MnPd (space group P4/mmm, no. 123), +2% isotropic strain within the (001) plane
functional: SevenNet-0 (machine-learned potential)
remark: not the ground state; doubtful: it relaxed to a cell whose proportions differ from the given one's by over 8%
V/N: 15.3 Å^3/atom
lab value: unstrained MnPd (P4/mmm): volume 14.84 Å³/atom (diffraction)

Ba₄SbTe₂Cl (space group I4/mmm, no. 139)
functional: PET-MAD-S 1.6+D3(BJ) (machine-learned potential)
modulus of rigidity (Hill average): 18.42 GPa
E_VRH: 45.63 GPa
elastic modulus C11: 78.11 GPa
elastic modulus C12: 8.13 GPa
elastic modulus C13: 7.64 GPa
elastic modulus C33: 60.52 GPa

CoPt3 (space group Pm-3m), +1% uniaxial strain along [001], other dimensions held
functional: WC
element-resolved orbital moment for the most magnetic element: 0.059 μ_B

Mg₂Pt₄B (space group Cmmm, no. 65), under an applied pressure of 12 GPa
functional: r2SCAN meta-GGA
maximum first-shell B–neighbour separation r_max: 2.060 Å
volumetric change: -5.822 %

CoPt₂Ni₉ (space group P-3m1, no. 164), +1% equibiaxial strain in (0001), other strain components zero
functional: PET-OMat-S (machine-learned potential)
strain energy: 3.393 meV atom⁻¹
average in-plane stress (tensile positive): 4.542 GPa

K₂O (potassium oxide) (space group Pnma, no. 62)
functional: PET-OMAD-S (machine-learned potential)
V/N: 19.6 Å^3/atom
lab value: K2O (Fm-3m): volume 22.22 Å³/atom (diffraction)

Pb₂Zn₂S₃Te (space group Amm2, no. 38)
functional: PBEsol+D3(BJ)
computed E_g (direct): 1.135 eV

LuAsO₃ (space group R3m, no. 160)
functional: r2SCAN meta-GGA
elastic modulus C33: 75.85 GPa
elastic modulus C44: 21.65 GPa
Poisson's ratio from the Hill-averaged bulk and shear moduli: 0.360
longitudinal sound speed in the polycrystalline material: 4.412 km/s
transverse elastic wave velocity in the polycrystal: 2.064 km/s
elastic-constant Debye temperature T_D: 272.0 K

TiO₂ (titanium dioxide) (space group P3₁21, no. 152)
functional: WC
remark: doubtful
direction-averaged hole mass m_h (harmonic mean): 1.611 m_0
lab value: TiO2 (anatase, I41/amd): hole mass 0.8 m_e (298 K)

Ag₂PbSiO₄ (space group I-4, no. 82), under an applied pressure of 8 GPa
functional: DFT (PBEsol)
V/N: 13.2 Å^3/atom

Li₂BeSnSe₄ (space group I-4, no. 82), under an applied pressure of 1 GPa
functional: rev-vdW-DF2
V/N: 22.5 Å^3/atom

CoIrSb₂O₈ (space group P-1, no. 2), +1.5% isotropic strain within the (010) plane
functional: DFT (PBEsol)
N(E) within ~0.4 eV of E_F: 0.516 states/eV per atom
strain energy: 2.815 meV atom⁻¹
average in-plane stress (tensile positive): 2.951 GPa